First-principles data

We ran MACE-MPA-0 (machine-learned potential) on trigonal CoPd [P3m1, no. 156] (+1.5% [1$\bar{1}$00] uniaxial strain) and found that its ΔE vs. the undeformed cell is 1.798 meV per atom and its uniaxial stress (tension positive) is 2.838 GPa.
We ran DFT-r2SCAN on InAlO3 [P63/mmc] (+2% biaxial strain in the (10-10) plane, other dimensions held) and found that its electron effective mass is 0.28 m₀.
We ran DFT-r2SCAN on orthorhombic HfTi$_3$O$_8$ [Pmmm, no. 47] and found that its longest Ti–neighbour distance in the first coordination sphere is 2.009 Å.
We ran DFT-PBE on CoPd3Ni2 [Amm2] and found that its average DOS within approximately ±0.2 eV of the Fermi level is 1.536 states/eV per atom, its spin polarization near E$_F$ is -80.67 % and its highest spin magnetic moment among all atomic sites is 2.032 μ_B.
When tetragonal Ga$_2$AlNSb$_2$ [I$\bar{4}$m2, no. 119] ((110)-plane biaxial strain: +1%) is calculated with DFT-PBE, the strain along the (110) plane normal is -1.208 %.
We ran rev-vdW-DF2 on orthorhombic In$_2$AlPAs$_2$ [Imm2, no. 44] (strained +1.5% in shear between [010] and [001]) (remark: doubtful: the gap is so narrow that the bands may be inverted) and found that its directionally averaged hole effective mass (harmonic mean) is 0.066 m₀.
When simple cubic Si is calculated with WC (remark: doubtful), the ⟨v$_F$⟩ is 13.33 10⁵ m/s.
We ran DFT-PBEsol on cubic Ti$_4$Co$_7$Ge$_6$ [Im$\bar{3}$m, no. 229] and found that its atomic volume is 12.8 Å3/atom.
When rhombohedral Hg$_5$S$_3$Se$_2$ [R3m, no. 160] is calculated with Stillinger-Weber (force field), the atomic volume is 26.3 Å3/atom.
We ran r2SCAN+rVV10 on monoclinic NbPtSe$_4$ [P2/m, no. 10] (1 GPa) and found that its average DOS within approximately ±0.2 eV of the Fermi level is 0.565 states/eV per atom.
When tetragonal LaBiAl$_2$O$_6$ [I$\bar{4}$2m, no. 121] is calculated with DFT-PBE, the electron effective mass is 0.30 m₀.
When tetragonal ordered K₀.₅Li₀.₅HS [P4̄m2, #115] is calculated with DFT-PBEsol, the lowest ω$_{opt}$(Γ) (< 0 if imaginary) is -207.4 cm-1.
We ran PET-OMAD-S+D3(BJ) (machine-learned potential) on In4Al2B2Sb3As5 [Pm] and found that its atomic volume is 24.0 Å3/atom.
When tetragonal Pb$_3$Hf$_2$O$_7$ [I4/mmm, no. 139] (1.5 GPa) is calculated with DFT-HSE06, the theoretical smallest valence-to-conduction band gap at the same k-point is 3.053 eV.
We ran TPSS on cubic K$_2$PtI$_6$ [Fm$\bar{3}$m, no. 225] and found that its theoretical bandgap energy is 0.57 eV. In experiments on K2PtI6 (P4/mnc), the band gap is 1.36 eV (powder).
We ran LAK on monoclinic In$_3$AlN$_4$ [Pm, no. 6] and found that its directionally averaged hole effective mass (harmonic mean) is 0.364 m₀.
When FeB-type TiSi [Pnma, no. 62] (+1% strain along [010], no Poisson relaxation) is calculated with DFT-PBEsol, the lowest ω$_{opt}$(Γ) (< 0 if imaginary) is 170.7 cm-1.
We ran DFT-r2SCAN on Ge2Bi2Te5 [Cm] (remark: doubtful: it includes the strain energy of another functional's geometry) and found that its enthalpy of formation is -0.10 eV per atom. In the lab, Ge2Bi2Te5 (P-3m1) shows a formation enthalpy of -210 kJ/mol (powder, 298 K, EMF of concentration cells).
We ran DFT-PBE on orthorhombic Ba$_2$FeVO$_6$ [Pmm2, no. 25] and found that its magnetic moment per atom is 0.40 μ_B/atom.
When hexagonal IrRhAg$_6$ [P$\bar{6}$m2, no. 187] is calculated with DFT-r2SCAN, the density ρ is 11.94 g cm⁻³, the average nearest-neighbor distance is 2.825 Å, the lattice parameter a is 5.702 Å, the c lattice constant is 4.654 Å and the average Ag-site bond length (12 nearest neighbors) is 2.852 Å.
When orthorhombic W$_3$MoSe$_8$ [Pmm2, no. 25] is calculated with PBE+D3(BJ), the lattice parameter a is 3.280 Å, the b is 12.77 Å, the c lattice constant is 5.682 Å, the density ρ is 8.922 g cm⁻³, the average nearest-neighbor distance is 2.533 Å and the distance from tungsten to the closest atom in its first coordination shell is 2.530 Å.
We ran DFT (LDA) on rock-salt PbSe [Fm$\bar{3}$m, no. 225] and found that its theoretical bandgap energy is 0.15 eV. Experimentally, it has a band gap of 0.27 eV (cubic, 300 K).
We ran SevenNet-l3i5 (machine-learned potential) on orthorhombic ZrVP [Pnma, no. 62] ((100)-plane biaxial strain: -0.5%) and found that its ΔE vs. the undeformed cell is 0.627 meV per atom and its average in-plane stress (tensile positive) is -1.317 GPa.
We ran DFT-PBEsol on trigonal ScGaAlN$_3$ [P3m1, no. 156] and found that its atomic volume is 9.7 Å3/atom.